Computed values

Within PBE, monoclinic Co4HfZrSi4 (space group C2/m) is found to have a ΔEf of -0.8 eV/atom.
cristobalite-type AlPO4 (space group I-4) was studied in MS2 (remark: doubtful: it includes the strain energy of another functional's geometry), where its ΔEf equals -2.6 eV/atom. When AlPO4 (P3221) is measured, the formation enthalpy is -1734 kJ/mol (298.15 K, HF solution calorimetry of Juza et al.).
Within PBE+U, monoclinic RbFeSn3O8 (space group Cm) is found to have a ΔEf of -2.0 eV/atom.
hexagonal PbHgSe2 (space group P-6m2) was studied in LDA (remark: doubtful: it includes the strain energy of another functional's geometry), where its ΔEf equals -0.1 eV/atom.
Within PBE, ZrC (space group R3m) (remark: doubtful: it includes the strain energy of another functional's geometry) is found to have a ΔEf of -0.4 eV/atom. When ZrC (Fm-3m) is measured, the formation enthalpy is -44.1 kcal/mol (298 K).
tetragonal AlTaO4 (space group P-42_1m) was studied in PBEsol, where its ΔEf equals -2.8 eV/atom.
monoclinic Mg4ZnO5 (space group C2/m) was studied in r2SCAN (remark: doubtful: it includes the strain energy of another functional's geometry), where its ΔEf equals -2.7 eV/atom.
Within revPBE, orthorhombic HfNbSi2 (space group Pmc2_1) (remark: doubtful: it includes the strain energy of another functional's geometry) is found to have a ΔEf of -0.7 eV/atom.
Within r2SCAN+rVV10, monoclinic Pt3PdSi4 (space group Pm) (remark: doubtful: it includes the strain energy of another functional's geometry) is found to have a ΔEf of -0.7 eV/atom.
Within PBE+D3(BJ), hexagonal ReSSe (space group P-6m2) is found to have a ΔEf of -0.2 eV/atom.
Within PET-OMat-S (machine-learned potential), In3BN4 (space group P3m1) is found to have a ΔEf of 0.2 eV/atom.
Within MACE-MPA-0 (machine-learned potential), Sn2Ge7Si3 (space group P3m1) is found to have a ΔEf of 0.1 eV/atom.